## Mn2Fe3O8 [Cmce]
PBE+U results
lattice parameter a: 5.929 Å
cell length b: 11.73 Å
cell length c: 8.697 Å

## InGa₂P₃ [#156]
DFT-PBEsol results
lattice parameter a: 3.943 Å
cell length c: 9.705 Å
crystal density: 4.411 g/cm³
mean nearest-neighbour (NN) spacing: 2.379 Å

## TiCu [#38], -1% uniaxial strain along [100]
DFT-r2SCAN results
lattice parameter a: 4.379 Å
cell length b: 2.760 Å
cell length c: 14.17 Å
crystal density: 6.483 g/cm³
mean nearest-neighbour (NN) spacing: 2.612 Å
shortest Cu–neighbor distance in the first coordination shell: 2.521 Å
expt.: unstrained TiCu (amorphous): density = 6.25 g/cm³

## Sc₂InGa₂N₅ [#166], +1.5% biaxial strain in the (0001) plane
DFT-PBE results
lattice parameter a: 3.210 Å
cell length c: 38.14 Å
crystal density: 6.062 g/cm³
mean nearest-neighbour (NN) spacing: 2.228 Å
shortest In–neighbor distance in the first coordination shell: 2.337 Å
maximum first-shell In–neighbour separation r_max: 2.337 Å

## HfTi₃AlN₃ [#164], +2.4% uniaxial strain along [0001]
DFT (LDA) results
lattice parameter a: 2.979 Å
cell length c: 24.06 Å
crystal density: 7.024 g/cm³
mean nearest-neighbour (NN) spacing: 2.190 Å
shortest Ti–neighbor distance in the first coordination shell: 2.053 Å
maximum first-shell Ti–neighbour separation r_max: 2.127 Å

## SbGa3N2P2 [Pm], at 20 GPa
DFT-PBEsol results
lattice parameter a: 5.627 Å
cell length b: 3.191 Å
cell length c: 5.912 Å
crystal density: 6.588 g/cm³
mean nearest-neighbour (NN) spacing: 2.038 Å

## Ruddlesden-Popper Ba₂SnO₄
DFT-PBEsol results
lattice parameter a: 4.153 Å
cell length c: 13.16 Å
crystal density: 6.691 g/cm³
mean nearest-neighbour (NN) spacing: 2.220 Å
shortest Sn–neighbor distance in the first coordination shell: 2.072 Å
maximum first-shell Sn–neighbour separation r_max: 2.077 Å
expt.: a = 4.14, c = 13.295 Å (K2MgF4 type); Ba2SnO4 (I4/mmm): density = 6.4 g/cm³ (nanostructure, experimental, nanocrystalline powder, hydrostatic in toluene)

## BaMnAu2 [P4/mmm]
DFT-PBEsol results
lattice parameter a: 3.431 Å
cell length c: 7.486 Å
crystal density: 11.05 g/cm³
mean nearest-neighbour (NN) spacing: 2.941 Å
shortest Au–neighbor distance in the first coordination shell: 2.795 Å
maximum first-shell Au–neighbour separation r_max: 2.800 Å

## GeSiN2O [Cm], -2.4% biaxial strain in the (100) plane
DFT-PBE results
lattice parameter a: 5.753 Å
cell length b: 8.979 Å
cell length c: 4.929 Å
crystal density: 3.776 g/cm³
mean nearest-neighbour (NN) spacing: 1.720 Å
maximum first-shell Ge–neighbour separation r_max: 1.845 Å

## Cu₃TaSe₃S [#160]
DFT-PBEsol results
lattice parameter a: 7.793 Å
cell length c: 9.802 Å
crystal density: 6.190 g/cm³
mean nearest-neighbour (NN) spacing: 2.355 Å

## Sc₆FeTe₂ [#189]
DFT-PBEsol results
lattice parameter a: 7.620 Å
cell length c: 3.737 Å
crystal density: 5.133 g/cm³
mean nearest-neighbour (NN) spacing: 2.791 Å
expt.: a = 7.665, c = 3.823 Å (polycrystal, 1.5 K, neutron diffraction)

## La₃Fe₅HfO₁₄ [#150]
PBE+U results
lattice parameter a: 8.343 Å
cell length c: 5.294 Å

## In₂GaP₂As [#44]
DFT-PBEsol results
lattice parameter a: 4.103 Å
cell length b: 12.27 Å
cell length c: 5.816 Å
crystal density: 4.948 g/cm³
mean nearest-neighbour (NN) spacing: 2.437 Å

## CsSrBr₃ [#62]
DFT-PBE results
lattice parameter a: 8.552 Å
cell length b: 11.92 Å
cell length c: 8.320 Å
crystal density: 3.606 g/cm³
mean nearest-neighbour (NN) spacing: 3.184 Å

## Ti2SiGe [C2/m], +2.4% biaxial strain in the (001) plane
DFT-PBE results
lattice parameter a: 4.545 Å
cell length b: 3.767 Å
cell length c: 7.442 Å
crystal density: 5.154 g/cm³
mean nearest-neighbour (NN) spacing: 2.621 Å
shortest Ti–neighbor distance in the first coordination shell: 2.594 Å

## BaTiO₃ [#38]
DFT-PBEsol results
lattice parameter a: 3.961 Å
cell length b: 5.684 Å
cell length c: 5.706 Å
crystal density: 6.029 g/cm³
mean nearest-neighbour (NN) spacing: 2.071 Å
shortest O–neighbor distance in the first coordination shell: 1.867 Å
expt.: a = 3.99, b = 5.669, c = 5.682 Å (diffraction, on the paper's own axes); BaTiO3 (phase II): density = 6.02 g/cm³ (calculated density, as from X-ray cell)

## GeBi₂Sb₂Te₇ [#164], +1% biaxial strain in the (0001) plane
rev-vdW-DF2 results
lattice parameter a: 4.394 Å
cell length c: 23.65 Å
crystal density: 6.833 g/cm³
mean nearest-neighbour (NN) spacing: 3.071 Å
shortest Ge–neighbor distance in the first coordination shell: 3.030 Å
maximum first-shell Ge–neighbour separation r_max: 3.030 Å

## Nb₃W₂Mo₂ [#42], +2.25% biaxial strain in the (001) plane
DFT-r2SCAN results
lattice parameter a: 3.275 Å
cell length b: 4.642 Å
cell length c: 31.29 Å
crystal density: 11.71 g/cm³
mean nearest-neighbour (NN) spacing: 2.738 Å
shortest Nb–neighbor distance in the first coordination shell: 2.755 Å

## ThCr2Si2-type BaNi₂As₂
DFT-PBEsol results
lattice parameter a: 4.086 Å
cell length c: 11.65 Å
crystal density: 6.910 g/cm³
mean nearest-neighbour (NN) spacing: 2.546 Å
shortest Ba–neighbor distance in the first coordination shell: 3.395 Å
maximum first-shell Ba–neighbour separation r_max: 3.557 Å
expt.: a = 4.136, c = 11.66 Å (ThCr2Si2 type, single crystal, 200 K, single-crystal neutron diffraction)

## GaTaCSn [#156], at 1.5 GPa
DFT-PBEsol results
lattice parameter a: 3.193 Å
cell length c: 15.53 Å
crystal density: 9.240 g/cm³
mean nearest-neighbour (NN) spacing: 2.245 Å
average distance from the Sn site to its first coordination shell: 3.055 Å

## KLaPdO₃ [#12]
DFT-PBE results
lattice parameter a: 13.50 Å
cell length b: 4.002 Å
cell length c: 7.626 Å
crystal density: 5.557 g/cm³
mean nearest-neighbour (NN) spacing: 2.216 Å
β (conventional cell): 105.4 degrees

## Sc₂V₂PtCu [#123], at 4 GPa
DFT-PBEsol results
lattice parameter a: 3.031 Å
cell length c: 10.12 Å
crystal density: 8.046 g/cm³
mean nearest-neighbour (NN) spacing: 2.688 Å
shortest Cu–neighbor distance in the first coordination shell: 2.756 Å
maximum first-shell Cu–neighbour separation r_max: 3.031 Å

## Rb6Cr2O7 [P21/c]
PBE+U results
lattice parameter a: 6.930 Å
cell length b: 9.583 Å
cell length c: 11.76 Å
β (conventional cell): 124.3 degrees

## InGa3O6 [R3], +2% biaxial strain in the (0001) plane
DFT (LDA) results
lattice parameter a: 5.192 Å
cell length c: 13.33 Å
crystal density: 6.722 g/cm³
mean nearest-neighbour (NN) spacing: 1.959 Å
shortest O–neighbor distance in the first coordination shell: 1.933 Å
maximum first-shell O–neighbour separation r_max: 2.263 Å